chalcopyrite CdSnAs2 (space group I-42d) | r2SCAN+D3 | bulk modulus: 58 GPa
NaCl-type NaI | revPBE | isotropic shear modulus: 7.11 GPa | isotropic Young's modulus: 17.9 GPa | isotropic Poisson's ratio: 0.258 | elastic constant C11: 22.6 GPa | elastic constant C12: 7.2 GPa | elastic constant C13: 7.2 GPa; vs observed: shear modulus = 8.5 GPa (polycrystal, 298 K), Young's modulus = 22 GPa, Poisson's ratio = 0.27 (cubic, polycrystal, 293 K), C11 = 30.1 GPa (at 300 K, on a single crystal), C12 = 9.15 GPa (NaCl type, single crystal, 298 K)